Computed values

C13H10N2O6 (P-1) by r²SCAN+rVV10 => volume per atom 9.4 Å^3/atom
orthorhombic Ti2Ir3Pt3 (Pmmm) by r2SCAN => volume per atom 14.6 Å^3/atom
Fr2ZrSe3 (Cmcm) by r²SCAN+rVV10 => volume per atom 38.2 Å^3/atom
orthorhombic RbK2CaI5 (Immm) by r²SCAN+rVV10 => volume per atom 46.5 Å^3/atom
rhombohedral Mg2Ni3Zn (R-3m) by r2SCAN => volume per atom 13.4 Å^3/atom
triclinic C12H16CoN6O2S2 (P-1) by r²SCAN+rVV10 => volume per atom 10.3 Å^3/atom [lab value: volume 11.09 Å³/atom (293 K, diffraction)]
trigonal YbMn2Sb2 (P-3m1) by r²SCAN+rVV10 => volume per atom 25.1 Å^3/atom [lab value: volume 26.35 Å³/atom (diffraction)]
cubic HfZrMoNi (F-43m) by r2SCAN => volume per atom 17.1 Å^3/atom